First-principles data

ordered ZnS₀.₅Se₀.₅ [P3m1, No. 156], +1% (0001) biaxial strain; PET-OMat-S (machine-learned potential); atomic volume: 22.2 Å^3/atom
Na3VAs2Cl2 [Fmm2], at 0.5 GPa; PET-OMAD-S+D3(BJ) (machine-learned potential); atomic volume: 21.5 Å^3/atom
Pb₂HfTiO₆ [P4/mmm, No. 123], at 5 GPa; PBE; atomic volume: 13.1 Å^3/atom
Si₂CGe [R3m, No. 160], under uniaxial strain of +1.5% in the [112̄0] direction; GFN1-xTB (tight binding); atomic volume: 16.7 Å^3/atom
Ti₃Al₅ [Pmmm, No. 47]; MACE-MPA-0 (machine-learned potential); atomic volume: 16.0 Å^3/atom
WSSe [P6̄m2, No. 187], +4.5% (0001) biaxial strain; GFN1-xTB (tight binding); atomic volume: 19.3 Å^3/atom
HfMoV2O8 [P2]; PBE; atomic volume: 12.4 Å^3/atom
BaCdAlSi₂ [P3m1, No. 156]; MACE-MPA-0 (machine-learned potential); atomic volume: 26.4 Å^3/atom
Au₂Sn [P6₃/mmc, No. 194]; PET-OMAD-S (machine-learned potential); atomic volume: 19.6 Å^3/atom
BaMg₂Bi₂ [P3̄m1, No. 164], -3% (0001) biaxial strain; PBE+D3(BJ); atomic volume: 32.0 Å^3/atom [measured: unstrained BaMg2Bi2 (P-3m1): volume 33.63 Å³/atom (diffraction)]
Th₃Cd₅ [Cmcm, No. 63]; r2SCAN; atomic volume: 27.0 Å^3/atom
ordered InP₀.₅As₀.₅ [P3m1, No. 156]; CHGNet 0.3.0+D3(BJ) (machine-learned potential); atomic volume: 26.7 Å^3/atom
LaAl₂B [P6₂22, No. 180]; SevenNet-l3i5 (machine-learned potential); atomic volume: 18.6 Å^3/atom
Sn₄ZrGe₃ [P3m1, No. 156]; LDA; atomic volume: 29.6 Å^3/atom
Al₃PAsSb [P3m1, No. 156], under uniaxial strain of +2% in the [112̄0] direction; PET-OMAD-S+D3(BJ) (machine-learned potential); atomic volume: 23.4 Å^3/atom
CaLaTi₂O₆ [Fm3̄m, No. 225], at 1.5 GPa; r2SCAN; atomic volume: 11.7 Å^3/atom